First-principles data

PBE gives a substitutional Ga impurity at the Hg site (Ga_Hg) (next to 4 S) in Cd4Hg2S3Se3 (P3m1) (25% Ga doping) a unit-cell parameter a of 4.310 Å, a c-axis lattice parameter of 20.89 Å, an average nearest-neighbor distance at the 4-coordinate dopant site of 2.507 Å and a relative change in volume per atom of -0.842 %.
r2SCAN gives CsCNS (Pnma) a unit-cell parameter a of 8.038 Å, a b lattice parameter of 6.301 Å, a c-axis lattice parameter of 8.413 Å, a density of 2.977 g cm⁻³, an average nearest-neighbour interatomic distance of 1.793 Å and a shortest nearest-neighbor distance of 1.185 Å. When CsCNS (Pnma) is measured, a = 7.978, b = 6.332, c = 8.332 Å (diffraction, on the paper's own axes) and the density is 2.98 g/cm³ (orthorhombic).
PBE+D3(BJ) predicts that Cl substituting for Te in trigonal Te (P3221) (1 in 27) has a unit-cell parameter a of 4.285 Å, a c-axis lattice parameter of 5.986 Å, an average nearest-neighbor distance at the 2-coordinate dopant site of 2.901 Å and a relative change in volume per atom of -1.626 %.
PBE predicts that a substitutional N impurity at the O site (N_O) in La6In2CO (P4/mmm) (on 1 of 4 sublattice sites) has a unit-cell parameter a of 5.175 Å, a c-axis lattice parameter of 10.37 Å, an average nearest-neighbor distance at the 6-coordinate dopant site of 2.563 Å and a relative change in volume per atom of 0.307 %.
PBE gives a substitutional Hg impurity at the Ga site (Hg_Ga) (next to 4 Ga and 8 Ta) in Ta2Ga3 (P4/m) (on 1 of 18 sublattice sites) a unit-cell parameter a of 6.354 Å, a c-axis lattice parameter of 4.142 Å, an average nearest-neighbor distance at the 12-coordinate dopant site of 2.933 Å and a relative change in volume per atom of 0.931 %.
r2SCAN gives ScCu2N2I (P-6m2) a unit-cell parameter a of 3.267 Å, a c-axis lattice parameter of 9.427 Å, a density of 6.232 g cm⁻³, an average nearest-neighbour interatomic distance of 2.176 Å and a shortest nearest-neighbor distance of 2.024 Å.
PBEsol gives InGaAl2O6 (Cm) a unit-cell parameter a of 12.25 Å, a b lattice parameter of 3.047 Å and a c-axis lattice parameter of 5.914 Å.
r2SCAN gives a substitutional Te impurity at the Sb site (Te_Sb) in chalcopyrite ZnSnSb2 (on 1 of 16 sublattice sites) (remark: doubtful: the k-mesh, or the interpolation on it, may be too coarse) a unit-cell parameter a of 6.393 Å and a c-axis lattice parameter of 12.54 Å.
PBE gives a (010)-oriented slab of WRe (roughly 9 Å in thickness, corresponding to a {110} face of the cubic parent) a unit-cell parameter a of 3.143 Å, a b lattice parameter of 4.433 Å, an average nearest-neighbour interatomic distance of 2.662 Å and a geometric thickness (center to center of the outermost atoms) of 6.713 Å.
PBEsol gives a substitutional P impurity at the S site (P_S) in Cs2MnS2 (Ibam) (25% P doping) a unit-cell parameter a of 7.154 Å, a b lattice parameter of 13.97 Å, a c-axis lattice parameter of 6.341 Å, an average nearest-neighbor distance at the 2-coordinate dopant site of 2.339 Å and a relative change in volume per atom of -0.043 %.
PBEsol gives AlGaMgO4 (R3m) a unit-cell parameter a of 3.146 Å, a c-axis lattice parameter of 25.32 Å, a density of 4.246 g cm⁻³, an average nearest-neighbour interatomic distance of 1.928 Å and a shortest nearest-neighbor distance of 1.816 Å.
PBE predicts that BaCaTiO4 (I4mm) has a unit-cell parameter a of 3.946 Å, a c-axis lattice parameter of 12.78 Å, a density of 4.828 g cm⁻³, an average nearest-neighbour interatomic distance of 2.136 Å and an average bond length from Ti to its 6 closest atoms of 1.982 Å.